According to DFT-r2SCAN, monoclinic Ba2CBi in No. 9 has a volume per atom of 35.1 A^3/atom. At the DFT-r2SCAN level, tetragonal KIr2HgPb5 in No. 140 shows a net spin moment of 0.00 Bohr magnetons per atom. At the DFT-HSE06 level, beta-Li3PO4 shows a computed Eg (direct) of 8.13 eV. Experimentally, Li3PO4 (Pnma) has an optical gap of 8.16 eV (single crystal, 293 K, optical absorption edge at K = 100 cm-1). At the DFT-HSE06 level, BaSr3Te4 in Pm-3m shows a computed VBM–CBM gap of 2.43 eV. At the DFT-r2SCAN level, trigonal Ti2Cu12O in No. 147 shows a net spin moment of 0.00 Bohr magnetons per atom. At the r²SCAN+rVV10 level, triclinic Si3O3(PO4)2 in No. 2 shows a B0 of 54 GPa, an elastic shear modulus of 49 GPa and a Young's modulus of 113 GPa. According to DFT-r2SCAN, a (001)-oriented orthorhombic Zr2Fe3Ni surface in No. 51 has a surface energy per unit area of 2.24 J/m². According to DFT-r2SCAN, orthorhombic CdBeS2 in No. 33 has a mass density of 4.03 g/cm³, an E_compound − E_competing phases of 31 meV atom⁻¹ and a cohesive energy per atom of 3.68 eV/atom. At the learned potential, on a structure that it relaxed and DFT didn't level, a (100)-oriented orthorhombic Ba3InAs3 surface in No. 62 shows a ΔE_Cl* (MLFF energy and relaxation, not DFT-relaxed) of -1.96 eV, an adsorption energy of CO predicted by a machine-learned interatomic potential on its own optimized structure, with no DFT optimization of -0.35 eV and a MLIP adsorption energy of Cl relative to that of CO (MLIP-relaxed structure, no DFT relaxation) of -1.62 eV. According to DFT-r2SCAN, the (110) surface of Ti3Sn in Fm-3m has a surface energy per unit area of 1.61 J/m². According to DFT-r2SCAN, TaW2MoTcO15 in P-1 has a volume per atom of 14.1 A^3/atom. According to RPBE, a (100)-oriented tetragonal Ba3ZnO surface in No. 140 has a nitrogen adsorption energy calculated with the RPBE functional of -0.68 eV. At the DFT-r2SCAN level, a (311)-oriented orthorhombic FeNiB surface in No. 69 (remark: on (311), O next to Fe and Ni, H to B and Ni) shows a r2SCAN energy of H2O fragments coadsorbed on neighboring sites of -0.90 eV. At the r²SCAN+rVV10 level, orthorhombic BaGa in No. 63 shows a volume per atom of 34.1 A^3/atom. According to DFT-HSE06, Pm2Zr2O7 in Ama2 (remark: 4f levels left out) has a computed Eg (direct) of 5.46 eV. At the DFT-r2SCAN level, a (10-12)-oriented hexagonal Ti2W2AlC3 surface in No. 194 shows a vacuum work function of 4.05 eV. According to DFT-r2SCAN, cubic Ce3ON3 in No. 217 has a formation enthalpy of -1.93 eV/atom. At the DFT-r2SCAN level, rhombohedral NaVN2 in No. 155 shows a min ω_opt(Γ) of -55 cm^-1 and a highest zone-centre vibrational wavenumber excluding the longitudinal-optical (LO) shift of 967 cm^-1. At the DFT (LDA) level, a (11-20)-oriented rhombohedral Zr2W3Re surface in No. 166 shows a surface energy per unit area of 3.34 J/m². At the DFT-r2SCAN level, tetragonal Sr3VO5 in No. 90 shows a K0 of 56 GPa. According to DFT-r2SCAN, orthorhombic Al2HfO5 in No. 55 has a K0 of 214 GPa. At the DFT-HSE06 level, Y2MgBe2Si2O10 in P21/c shows a computed VBM–CBM gap of 5.77 eV. At the HSE06 with spin-orbit coupling where it matters, averaged at 300 K, over all directions level, ZnAl2As2Te in Pmn21 shows an average effective mass of holes with the HSE06 hybrid functional of 0.43 m_0. According to DFT-r2SCAN, orthorhombic LaRuSnH in No. 62 has an elastic shear modulus of 25 GPa and a Young's modulus of 69 GPa. At the DFT-r2SCAN level, trigonal Eu4Hf13N21 in No. 143 shows a mass density of 10.05 g/cm³, an E_compound − E_competing phases of 133 meV atom⁻¹, a cohesive energy per atom of 6.74 eV/atom and a total DOS at the Fermi energy of 0.37 per eV per atom. According to r²SCAN+rVV10, hexagonal BaSr4O5 in No. 194 has an elastic shear modulus of 53 GPa and a Young's modulus of 134 GPa. At the DFT-r2SCAN level, Mg2AlO2N in I4/mmm shows a mass density of 3.78 g/cm³, an E_compound − E_competing phases of 132 meV atom⁻¹ and a cohesive energy per atom of 5.31 eV/atom. According to DFT-PBEsol, tetragonal SrCoSi in No. 129 has a volume per atom of 21.9 A^3/atom. According to HSEsol, triclinic CaCu15ZnGa15Te32 in No. 1 has a computed VBM–CBM gap of 1.36 eV. At the DFT-r2SCAN level, monoclinic SrAg3Ru4O12 in No. 12 shows a largest site-resolved magnetic moment of 1.35 Bohr magnetons, a volume magnetization μ0M of 0.04 T, an unsigned degree of spin polarisation at EF of 59 % and an energy gain of the FM state over the most stable alternative spin configuration of -113 meV per magnetic atom. According to DFT-r2SCAN, Li2YPt3 in P6/mmm has a net spin moment of 0.00 Bohr magnetons per atom. At the r²SCAN+rVV10 level, Tl2Ho5In(AsO4)8 in Pmm2 shows an electron DOS mass of 0.43 m_0, a m*_DOS,h of 6.92 m_0, a minimum energy separation to the next conduction band for states near the CBM of 0.39 eV, a lightest principal electron mass of 0.38 m_0, an electron effective mass in the heaviest direction of 0.49 m_0 and an energy separation between the CBM and the opposite-spin conduction band edge of 0.00 eV.